DFT results

Formula  Symmetry  Case  Method  Remark  Result  experimental value
Sn2TiSe6  No. 148  -  r²SCAN+D3(BJ)  -  volume 25.1 Å^3/atom  -
NaZn2GaO4  No. 121  +2% isotropic strain within the (110) plane  mTASK  -  theoretical electronic band gap 3.35 eV  -
Ca2PdO4  No. 65  -  LDA  -  B0 114 GPa  -
TaV3CN  Imm2  -  OFR2  doubtful: it includes the strain energy of another functional's geometry  ΔHf -0.70 eV per atom  -
Rh5Cd  No. 123  -  optB86b-vdW  -  density of states within about 0.2 eV of the Fermi energy 1.333 states/eV per atom  -
TiSi  P4/mmm  -  PET-MAD-S 1.6 (machine-learned potential)  without LO-TO splitting  highest-frequency Γ mode without LO–TO splitting 337 cm-1  -
In2AlGaS6  No. 1  -  HSE06  -  theoretical direct gap Eg,dir 2.768 eV  -
AuSnAs  No. 160  -  PBEsol  -  ΔHf 0.09 eV per atom  -
InSbSSe2  No. 156  -  optPBE-vdW  -  volume 26.9 Å^3/atom  -
cubic titanium(IV) carbide  -  +1% uniaxial strain parallel to [111]  GFN1-xTB (tight binding)  -  strain-induced change in total energy 1.123 meV atom⁻¹; σ (uniaxial, tension positive) 3.515 GPa  -
Mg2ZnHgS4  No. 111  -  HLE16  -  effective mass of electrons 0.32 mₑ  -
LaScSe2  No. 160  at the lattice parameters of YScSe2  HISS  -  theoretical electronic band gap 0.00 eV  -
Cd3HgSeTe3  No. 38  -  PBEsol  -  volume 26.4 Å^3/atom  -
TlSiS3  P-31m  +0.5% biaxial strain in the (0001) plane  r²SCAN+D4  -  strain-induced change in total energy 0.415 meV atom⁻¹; direction-averaged in-plane stress σip (positive for tension) 0.652 GPa  -
ScZn2BiO6  No. 146  -  PBEsol  -  lowest zone-centre optic mode frequency (negative when imaginary) 99.61 cm-1  -
BiSAt  P21/m  -  rVV10  -  elastic Debye temperature θD 98.22 K  -
GaAlBP3  No. 156  -  rSCAN  -  theoretical direct gap Eg,dir 1.313 eV  -
AuB  No. 139  -  HSE06  -  theoretical electronic band gap 0.00 eV  -
CaCu2Sn  R-3m  on the lattice of CaPd2Sn  r²SCAN  -  out-of-plane (c-axis) ρλ product 62.80 10⁻¹⁶ Ω m²  -
hafnium monosilicide  No. 63  at the lattice parameters of TiSi  rMS-RPBEl  -  density of states within about 0.2 eV of the Fermi energy 0.221 states/eV per atom; average vF 6.071 10⁵ m/s  -
C40 tungsten silicide  -  +0.8% uniaxial strain parallel to [11-20]  M06-HF  -  theoretical electronic band gap 4.87 eV  WSi2 (hexagonal, P6222): band gap 0.4 eV (film, resistivity vs temperature)
Sr3Sc2O6  No. 139  -  HSE06  -  theoretical direct gap Eg,dir 4.028 eV  -
Pb2Sn2Se2TeS  No. 8  -0.8% uniaxial strain parallel to [010]  PBEsol  doubtful: this method may have relaxed the cell to another structure than the given one  lowest zone-centre optic mode frequency (negative when imaginary) 34.79 cm-1  -
Ga3AlPAs3  No. 160  P = 4 GPa  v2-sregTM  -  theoretical electronic band gap 1.44 eV  -
MgAgZn2  I-4m2  -  PBEsol  -  B0 79 GPa  -
CsVBr6  No. 12  at the lattice parameters of CsVCl6  PET-OMat-S (machine-learned potential)  without LO-TO splitting  highest-frequency Γ mode without LO–TO splitting 232 cm-1  -
tetragonal AGS  -  -  LDA  -  volume 20.5 Å^3/atom  volume 21.15 Å³/atom (diffraction)
Al2TeS2  No. 9  -  r²SCAN  -  effective mass of electrons 0.43 mₑ  -
Mg2OsRuO8  No. 3  -  PBEsol  doubtful  ΔHf -1.57 eV per atom  -
Hf2GaN  No. 166  -  HSE06  -  volume 15.4 Å^3/atom  -
Ga3Al2P2Sb3  No. 160  -  MACE-MPA-0 (machine-learned potential)  -  modulus of rigidity (Hill average) 28.70 GPa; E_VRH 74.59 GPa; elastic stiffness constant C11 104.2 GPa; elastic stiffness constant C12 42.24 GPa; elastic stiffness constant C13 35.80 GPa; elastic stiffness constant C33 121.6 GPa  -
scheelite-type zirconium orthogermanate  -  -1.6% isotropic strain within the (100) plane  HSE06  -  c lattice constant 10.38 Å; mass density 6.188 g cm⁻³; average nearest-neighbour interatomic distance 1.824 Å; smallest first-neighbour distance of oxygen 1.759 Å; d_max from O to its first coordination shell 1.765 Å; lattice strain perpendicular to the (100) planes 1.251 %  unstrained ZrGeO4 (I41/a): a = 4.866, c = 10.55 Å (diffraction)